DFT results

In experiments on unstrained Fe0.5Ni0.5 (alloy, Fm-3m), the saturation moment per atom is 1.65 μB (magnetisation).
Q: What does PBE give for Fe1 Ni1 (P4/mmm) (lattice fixed to that of FePd)?
A: The magnetic moment is 1.7 μB per atom.

Q: What does LDA give for Fe3 Pd1 Pt3 (R3) (lattice fixed to that of Co3PdFe3)?
A: The magnetic moment is 0.9 μB per atom.